When a neutral Mg-on-Sc antisite (Mg_{Sc}) in hexagonal Au2ScMg (P6_3/mmc, hexagonal) (vs. pure elements, 32 atoms/cell) is calculated with GGA-PBEsol, the formation energy E_f is 0.8 eV.
We ran HSE06 hybrid DFT on the (110) surface of MgRh2Si (Fm-3m) (10.5 Å film) (remark: doubtful) and found that its density of states within about 0.2 eV of the Fermi energy is 0.240 states/eV per atom.
When the (100) surface of VFePt2 (Pmmn) (6.4 Å film) is calculated with GGA-PBEsol (remark: doubtful), the density of states within about 0.2 eV of the Fermi energy is 0.948 states/eV per atom, the near-EF spin polarization is -52.50 % and the maximum spin magnetic moment on a single atom is 2.861 Bohr magnetons.
When a (110)-oriented surface of tetragonal MoW2Nb3 (P4mm, tetragonal) (6.8 Å thick layer) is calculated with r2SCAN meta-GGA, the computed energy band gap is 0.0 eV.
We ran rev-vdW-DF2 on In at the Ag position (In_{Ag}) in orthorhombic Sn5Ag (Fmmm, orthorhombic) (substitution level 1/4) (remark: doubtful: it includes the strain energy of another functional's geometry) and found that its energy of substitution is 0.1 eV.
When a (0001)-oriented surface of trigonal CdSb2 (P-3m1, trigonal) (21.9 Å thick layer) is calculated with sX-LDA, the density of states within about 0.2 eV of the Fermi energy is 0.543 states/eV per atom.
When Mo at the vanadium position (Mo_{V}) in orthorhombic Cu3Pd4V (Pmma, orthorhombic) (substitution level 1/4) is calculated with GGA-PBEsol, the density of states within about 0.4 eV of the Fermi energy is 0.761 states/eV per atom, the near-EF spin polarization is 3.36 % and the maximum spin magnetic moment on a single atom is 0.514 Bohr magnetons.
When monoclinic BiMnCuSe3 (P2_1/m, monoclinic) is calculated with GGA-PBEsol (remark: not the ground state), the enthalpy of formation is -0.2 eV/atom.
We ran GGA-PBEsol on rhombohedral SnGa2CaO6 (R-3, rhombohedral) and found that its electron effective mass is 0.35 m_e.
We ran r2SCAN meta-GGA on a (100)-oriented surface of tetragonal Ni4CoSi10 (I4/m, tetragonal) (8.5 Å thick layer) and found that its computed energy band gap is 0.0 eV.
When Al substituting for Si (5-fold site) in GdCoSi3 (I4mm) (1 in 15) is calculated with HSE06 hybrid DFT (remark: doubtful: it includes the strain energy of another functional's geometry), the energy of substitution is 0.3 eV.
We ran r2SCAN meta-GGA on Ti4MoRu3 (P4/mmm) and found that its a is 3.077 angstrom and its lattice parameter c is 12.45 angstrom.
When a neutral Bi monovacancy (V_{Bi}) (site 1 of 2) in tetragonal Bi4BaO6Cl2 (I4/mmm, tetragonal) (supercell of 26 atoms) is calculated with mBEEF, the density of states within about 0.4 eV of the Fermi energy is 0.688 states/eV per atom.
When trigonal MnScCsBr6 (P312, trigonal) is calculated with optB88-vdW, the maximum spin magnetic moment on a single atom is 4.486 Bohr magnetons.
When Si substituting for Ge in Sr2NiGe (R3m) (1 in 7) is calculated with MACE-MPA-0 (machine-learned potential), the energy of substitution is 0.1 eV.
We ran r2SCAN meta-GGA on C at the O position (C_{O}) (site 3 of 4) in orthorhombic VTaO5 (Pnma, orthorhombic) (substitution level 1/20) (remark: doubtful: differences from other cells or methods may come from unequal k-meshes, smearings or other settings) and found that its maximum spin magnetic moment on a single atom is 0.905 Bohr magnetons.
When Ba at the La position (Ba_{La}) in monoclinic Ni2LaO4 (C2/c, monoclinic) (substitution level 1/4) is calculated with r2SCAN+rVV10, the total spin magnetic moment of the cell is 5 Bohr magnetons and the maximum spin magnetic moment on a single atom is 0.690 Bohr magnetons.
When a (001)-oriented surface of tetragonal Ru2W (I4_1/amd, tetragonal) (17.6 Å thick layer) is calculated with r2SCAN+rVV10 (remark: doubtful: it includes the strain energy of another functional's geometry), the surface formation energy is 3.8 J/m2.
We ran mBEEF on a neutral Te vacancy (site 4 of 4) in Hf2NbSe2Te4 (P3m1) (36-atom cell) and found that its density of states within about 0.4 eV of the Fermi energy is 0.427 states/eV per atom.
When a (001)-oriented surface of orthorhombic InPd2 (Pnma, orthorhombic) (4.1 Å thick layer) is calculated with PET-OMAD-S (machine-learned potential), the surface formation energy is 1.4 J/m2.
We ran SCAN+rVV10 on a (110)-oriented surface of orthorhombic Ni3PdB2 (Fmm2, orthorhombic) (5.6 Å thick layer) (remark: doubtful: the cells may differ in a second way, such as a distortion that only some of them made, so their differences needn't come from the stated change) and found that its density of states within about 0.2 eV of the Fermi energy is 0.621 states/eV per atom.
When a neutral In monovacancy (V_{In}) (5-fold site) in a sheet of In2SSeTe (vs. pure elements, 35 atoms/cell) is calculated with GGA-PBEsol (remark: doubtful: the cells may differ in a second way, such as a distortion that only some of them made, so their differences needn't come from the stated change), the formation energy E_f is 0.0 eV.
When a neutral Ga monovacancy (V_{Ga}) (site 1 of 2) in monoclinic ordered In0.5Ga0.5N (Pc, monoclinic) (vs. pure elements, 32 atoms/cell) is calculated with GGA-PBEsol, the formation energy E_f is 7.5 eV.
When V substituting for Nb (site 1 of 2) in Hf2ZrNb2S10 (P3m1) (1 in 6) is calculated with r2SCAN+D3(BJ), the a is 3.553 angstrom, the lattice parameter c is 29.17 angstrom, the ⟨d⟩ from the doped site to its 6 NNs is 2.488 angstrom and the ΔV/V (per-atom volumes) is 0.226 %.
When a (10-11)-oriented surface of trigonal Ta10Ge7 (P-31m, trigonal) (8.4 Å thick layer) is calculated with HSE06 hybrid DFT, the E_vac − EF is 3.9 eV.
When tetragonal AgZrHf (P4/mmm, tetragonal) is calculated with r2SCAN meta-GGA, the enthalpy of formation is -0.1 eV/atom.
We ran HSE06 hybrid DFT on Fe at the Sn position (Fe_{Sn}) in orthorhombic CaSnO3 (calcium stannate) (Pnma, orthorhombic) (substitution level 1/8) (remark: doubtful) and found that its computed widest band gap in the vicinity of the Fermi level is 1.568 eV. In experiments on undoped CaSnO3 (Pnma), the band gap is 4.4 eV (powder, diffuse reflectance).
When a (10-10)-oriented surface of trigonal Au2Pd2Mo (P-3m1, trigonal) (4.8 Å thick layer) is calculated with r2SCAN+SOC, the density of states within about 0.2 eV of the Fermi energy is 0.543 states/eV per atom.
We ran r2SCAN meta-GGA on a neutral Zn-on-Zr antisite (Zn_{Zr}) in cubic ordered Hf0.5Zr0.5Zn2 (F-43m, cubic) (vs. pure elements, 24 atoms/cell) and found that its formation energy E_f is 0.6 eV.
When Co at the Si position (Co_{Si}) (next to 4 Si) in tetragonal ordered Si0.5Sn0.5 (I-4, tetragonal) (substitution level 1/15) is calculated with GGA-PBEsol (remark: doubtful: the moment doesn't fit the electron count, so bands are partly filled on this k-mesh), the total spin magnetic moment of the cell is 0.630 Bohr magnetons and the maximum spin magnetic moment on a single atom is 0.273 Bohr magnetons.
We ran r2SCAN+D3(BJ) on a two-dimensional (2D) nanosheet of monoclinic At2Br (C2, monoclinic) (4L) and found that its electron effective mass is 0.56 m_e.
When a (100)-oriented surface of tetragonal CoRuSc4 (I422, tetragonal) (9.4 Å thick layer) is calculated with HSE06 hybrid DFT, the computed energy band gap is 0.0 eV.